MS2 predicts that NaCl-type lanthanum monoselenide has an atomic volume of 28 Å³/atom. Experiment gives it a volume of 27.60 Å³/atom (diffraction).

DFT (PBE) predicts that fluorite-type platinum dialuminide has an enthalpy of formation of -0.9 eV atom⁻¹. Experimentally, it has a formation enthalpy of -252 kJ/mol (quoted from the de Boer and Pretorius compilations).

MS2 predicts that WCS in C2/m (under 10 GPa) has an average DOS within approximately ±0.2 eV of the Fermi level of 0.358 states/eV per atom.

DFT-LDA predicts that zinc sulphide (ZnS) in P6$_3$/mmc has an atomic volume of 15 Å³/atom. Measurements on ZnS (8-layer polytype, P63mc) find a volume of 19.71 Å³/atom (diffraction).